Calculated properties

* LiAsF6 (R-3, #148): PET-OMAD-S+D3(BJ) (machine-learned potential) (remark: without LO-TO splitting) highest optical phonon frequency at Γ 671 cm-1; vs lab value: highest zone-centre phonon = 712 cm⁻¹ (powder, infrared absorption)
* LuTaS4 (C2/c): DFT-r2SCAN (remark: without LO-TO splitting) highest optical phonon frequency at Γ 440 cm-1
* Ge3SnO8 (Cmmm): DFT-r2SCAN (remark: without LO-TO splitting) highest optical phonon frequency at Γ 838 cm-1
* SnGe5S2Te4 (Cm, #8), -2% uniaxial strain along [100]: DFT-r2SCAN (remark: doubtful: the cells may differ in a second way, such as a distortion that only some of them made, so their differences needn't come from the stated change; without LO-TO splitting) highest optical phonon frequency at Γ 269 cm-1
* ScAsSe (I4/mmm): SOGGA11 (remark: without LO-TO splitting) highest optical phonon frequency at Γ 234 cm-1
* CaPb2WO6 (calcium lead tungsten oxide) (C2/m, #12): DFT-PBEsol (remark: without LO-TO splitting) highest optical phonon frequency at Γ 789 cm-1
* intermetallic TiRhAg2 (I4/mmm, #139): DFT (LDA) (remark: without LO-TO splitting) highest optical phonon frequency at Γ 249 cm-1
* intermetallic Pt4NbW3 (I4/mmm, #139): DFT-PBEsol (remark: without LO-TO splitting) highest optical phonon frequency at Γ 213 cm-1
* MgSiN2 (I-42d, #122), at 15 GPa: DFT-r2SCAN (remark: without LO-TO splitting) highest optical phonon frequency at Γ 947 cm-1; vs lab value: MgSiN2 (wurtzite-derived orthorhombic, Pna21) at ambient pressure: highest zone-centre phonon = 1026 cm⁻¹ (powder, Raman)
* Cu2In2SnSb (P-4m2): DFT-PBEsol (remark: without LO-TO splitting) highest optical phonon frequency at Γ 162 cm-1
* HfZr5N6 (hafnium zirconium nitride) (P4/mmm, #123): DFT-PBEsol (remark: without LO-TO splitting) highest optical phonon frequency at Γ 522 cm-1
* LiIO3 (P63, #173), -0.8% biaxial strain in the (0001) plane: PET-OMAD-S+D3(BJ) (machine-learned potential) (remark: without LO-TO splitting) highest optical phonon frequency at Γ 730 cm-1; vs lab value: unstrained LiIO3 (P63): highest zone-centre phonon = 848 cm⁻¹ (single crystal, E1 polar mode, Raman)
* intermetallic V5Co (P4/mmm, #123): DFT-r2SCAN (remark: without LO-TO splitting) highest optical phonon frequency at Γ 314 cm-1
* NiAs-type TiS, -2.4% uniaxial strain along [1-100]: DFT-PBEsol (remark: without LO-TO splitting) highest optical phonon frequency at Γ 365 cm-1
* K2MnCl4Br2 (I4/mmm): DFT (LDA) (remark: without LO-TO splitting) highest optical phonon frequency at Γ 368 cm-1
* intermetallic ZrRhPdCu (Pmmm, #47): PET-OMAD-S (machine-learned potential) (remark: without LO-TO splitting) highest optical phonon frequency at Γ 216 cm-1
* CuAgCoBr4 (copper silver cobalt bromide) (I-4, #82), -1.5% uniaxial strain along [110]: DFT-PBEsol (remark: without LO-TO splitting) highest optical phonon frequency at Γ 240 cm-1
* Cd8S6SeTe (R3m), +2% uniaxial strain along [0001], other dimensions held: Stillinger-Weber (force field) (remark: without LO-TO splitting) highest optical phonon frequency at Γ 369 cm-1
* Y8Si5C (I-4, #82), -1.2% biaxial strain in the (001) plane: DFT-r2SCAN (remark: without LO-TO splitting) highest optical phonon frequency at Γ 376 cm-1
* FeB-type MnB: DFT-PBEsol (remark: without LO-TO splitting) highest optical phonon frequency at Γ 780 cm-1
* intermetallic Ba2NiCu (Amm2, #38): MACE-MPA-0 (machine-learned potential) (remark: doubtful: it relaxed to a cell whose proportions differ from the given one's by over 8%; without LO-TO splitting) highest optical phonon frequency at Γ 190 cm-1
* Rb2Ga2SiGe (P-6m2, #187), +2% biaxial strain in the (0001) plane: DFT-r2SCAN (remark: without LO-TO splitting) highest optical phonon frequency at Γ 329 cm-1
* Ti3V3C2N4 (P3m1, #156): DFT-PBEsol (remark: without LO-TO splitting) highest optical phonon frequency at Γ 705 cm-1
* MgZr3As (magnesium zirconium arsenide) (Pm-3m, #221): WC (remark: without LO-TO splitting) highest optical phonon frequency at Γ 397 cm-1